Computed values

Calculations on Cu1 Gd2 Mg3 Rh2 Y1 [Amm2] with r2SCAN meta-GGA yield a calculated E_gap of 0.00 eV.
With r2SCAN meta-GGA, we obtain for Sc3Rh2Pd [P4/mmm] (remark: metallic, and in good metals electrons carry most of the heat) a bulk modulus divided by modulus of rigidity of 2.75, a compressional wave velocity of 5.33 km s⁻¹, a speed of sound (transverse waves) of 2.64 km s⁻¹, an average acoustic velocity of 2.96 km s⁻¹, a Debye temperature of 343 K and a minimal lattice thermal conductivity (k_min) of 0.89 W/m-K.
With r²SCAN shifted to the HSE06 gap, we obtain for ordered Cs0.5Rb0.5CdF3 [P4/mmm] a long-wavelength index of refraction of 1.53, a high-frequency dielectric constant ε_∞ of 2.35, an optical constant n at 589 nm of 1.54, a long-wavelength Δn of 0.000, a double refraction for 589 nm light of 0.000 and an Abbe coefficient of 74.
Calculations on MgZrZn4 [P6/mmm] with r2SCAN meta-GGA yield a CIELAB lightness L* of 76, a CIELAB a* (+ red, − green) of -1, a CIELAB yellow-blue coordinate b* of 5 and a chroma (C*_ab) of 5.
Calculations on the La-Ir-Au compound La3IrAu [Cmcm] with r2SCAN meta-GGA yield a density of states at the Fermi level of 0.87 per eV per atom.
With r2SCAN meta-GGA, we obtain for As2 Au1 La2 O1 [C2/m] a number of 4s electrons per arsenic atom in filled states of 1.6, an As 4s-band center vs. VBM (occupied states) of -11.28 eV, a number of 4p electrons per arsenic atom in filled states of 3.7, an As 4p-band center vs. VBM (occupied states) of -3.12 eV, a number of 2p electrons per oxygen atom in filled states of 4.7 and an O 2p-band center vs. VBM (occupied states) of -4.46 eV.
Calculations on Ba3Sc2O7 (barium scandium oxide) [I4/mmm] with r2SCAN meta-GGA yield a 11 component of the elastic stiffness tensor in Voigt notation of 194 GPa, a 12 component of the elastic stiffness tensor in Voigt notation of 58.9 GPa, a 13 component of the elastic stiffness tensor in Voigt notation of 69.4 GPa, a 33 component of the elastic stiffness tensor in Voigt notation of 181 GPa, a 44 component of the elastic stiffness tensor in Voigt notation of 32.2 GPa and a 66 component of the elastic stiffness tensor in Voigt notation of 51.2 GPa.
Calculations on ordered Sr0.5Ca0.5CuH3 [C2/c] with r2SCAN meta-GGA yield an average volume of strontium atoms by Bader partitioning of 19.0 Å3, an average volume of calcium atoms by Bader partitioning of 13.3 Å3, an average volume of copper atoms by Bader partitioning of 17.4 Å3 and an average volume of hydrogen atoms by Bader partitioning of 8.9 Å3.
Calculations on NaInGa2I4 [P2/m] with r²SCAN+rVV10 yield an E_form of -0.60 eV atom⁻¹.
With r²SCAN+rVV10, we obtain for C14H34B18CoOS4 [P1] a number of 2p electrons per carbon atom in filled states of 2.8, a C 2p-band center vs. VBM (occupied states) of -6.22 eV, a number of 2p electrons per oxygen atom in filled states of 4.9, an O 2p-band center vs. VBM (occupied states) of -4.81 eV, a number of 3p electrons per sulfur atom in filled states of 3.7 and a S 3p-band center vs. VBM (occupied states) of -5.01 eV.
Calculations on D019 Fe3Ga with r2SCAN meta-GGA yield a small-sphere absorption in water over the 400–700 nm range of 15 μm²/μm³ and a small-sphere absorption in water over the 700–1350 nm range of 4.7 μm²/μm³.
With r2SCAN meta-GGA, we obtain for CrMnP2 (chromium manganese phosphide) [Pmn21] a Cr-3d N(E_F) per eV per Cr atom of 0.40, a Mn-3d N(E_F) per eV per Mn atom of 0.24 and a P-3p N(E_F) per eV per P atom of 0.13.
With r2SCAN meta-GGA, we obtain for Li2RuH6 [Immm] a convex hull distance ΔE_hull of 62 meV per atom, a cohesive energy E_c of 2.86 eV atom⁻¹ and a calculated density of 3.18 g/cm3.
With r2SCAN meta-GGA, we obtain for Sr3Ce2NpN6 (strontium cerium neptunium nitride) [C2/m] an average volume per atom of 17.0 A^3/atom.
With r2SCAN meta-GGA, we obtain for HfZrCS [P-3m1] an absolute value of the nuclear quadrupole coupling constant of zirconium of 5.00 MHz, a highest Zr NQR frequency of 1.50 MHz, a principal component of the electric field gradient at the sulfur site of 2.88 ×10²¹ V/m², an EFG asymmetry parameter η at the S site of 0.00, an absolute value of the nuclear quadrupole coupling constant of sulfur of 4.83 MHz and a highest S NQR frequency of 2.41 MHz.
Calculations on the La-Au-Zn compound La2Au3Zn5 [Ibam] with r2SCAN meta-GGA yield an imaginary part of the dielectric constant due to interband transitions at 3 eV of 7.7 and an imaginary part of the dielectric constant due to interband transitions at 5 eV of 7.3.
With HSE06 hybrid DFT, we obtain for NaCrF6 [Pnma] a max. abs. magnetic moment per Cr atom (within atomic spheres) of 0.84 μB.
With r2SCAN meta-GGA, we obtain for BaAl2Ge2 (barium aluminum germanide) [I4/mmm] a CIELAB lightness L* of 78, a CIELAB a* (+ red, − green) of 0.00, a CIELAB yellow-blue coordinate b* of 0.00 and a chroma (C*_ab) of 1.
With r2SCAN meta-GGA, we obtain for the Sr-Pd-Cu-In compound SrPd4CuIn2 [R-3m] an E_form of -0.52 eV atom⁻¹.
With HSE06 hybrid DFT, we obtain for Th2H2Se3 [Immm] a calculated minimum direct band gap of 1.87 eV, a calculated E_g (with SOC) of 1.48 eV and a calculated smallest direct gap including spin–orbit coupling (SOC) of 1.84 eV.
Calculations on the Ba-Ag-Ga compound BaAg10Ga2 [Fmmm] with r2SCAN meta-GGA yield an E_form of -0.09 eV atom⁻¹.
With r2SCAN meta-GGA, we obtain for the Sr-Ag-Al compound Sr2Ag7Al3 [P2/m] an imaginary part of the dielectric constant due to interband transitions at 3 eV of 7.3 and an imaginary part of the dielectric constant due to interband transitions at 5 eV of 4.6.
Calculations on Li2MgRuO4 [P2/m] with r2SCAN meta-GGA yield a number of 4d electrons per ruthenium atom in filled states of 5.9, a Ru 4d-band center vs. VBM (occupied states) of -3.80 eV, a number of 2p electrons per oxygen atom in filled states of 5.2 and an O 2p-band center vs. VBM (occupied states) of -4.15 eV.
Calculations on LiTlInCl6 (lithium thallium indium chloride) [P312] with r²SCAN+rVV10 yield a distance between the nearest indium and chlorine atoms of 2.52 Å, a distance between the nearest lithium and chlorine atoms of 2.52 Å and a distance between the nearest thallium and chlorine atoms of 2.83 Å.
With HSE06 hybrid DFT, we obtain for Rb2LaBiSe4 (rubidium lanthanum bismuth selenide) [P2/m] a calculated E_gap of 2.37 eV.
With r²SCAN+rVV10, we obtain for K2CeI4Cl2 [C2/m] a hole effective mass along the b axis of 0.61 m₀, a hole eff. mass (2° from c) of 0.95 m₀ and a m_h at 2° to the (100) plane normal of 6.9 m₀.
With HSE06 hybrid DFT, we obtain for Na2CrZrSe4 [P2/m] a calculated single-spin-channel band gap of 1.56 eV.
Calculations on PdPt3In [Pnma] with r2SCAN meta-GGA yield a calculated E_g (with SOC) of 0.00 eV.
Calculations on (NH4)2Co(H2P2O7)2·2H2O [P-1] with r²SCAN+U+rVV10 yield a width of the fully spin-polarized energy window below the VBM of 0.45 eV and a fully spin-polarised energy range at the bottom of the conduction band of 0.82 eV.
As measured, HCl (Cmc21) has a volume of 19.77 Å³/atom (diffraction). Calculations on HCl [Cmc21] with r²SCAN+rVV10 yield an average volume per atom of 18.0 A^3/atom.
With r²SCAN+rVV10, we obtain for C7H7ClN4O [P-1] an average volume of carbon atoms by Bader partitioning of 8.9 Å3, an average volume of hydrogen atoms by Bader partitioning of 6.2 Å3, an average volume of oxygen atoms by Bader partitioning of 13.7 Å3, an average volume of nitrogen atoms by Bader partitioning of 12.9 Å3 and an average volume of chlorine atoms by Bader partitioning of 29.8 Å3.
With r2SCAN meta-GGA, we obtain for the Ti-W-Rh compound Ti2W2Rh [I4/mmm] an interband ε_2 averaged over 800–2500 nm of 47.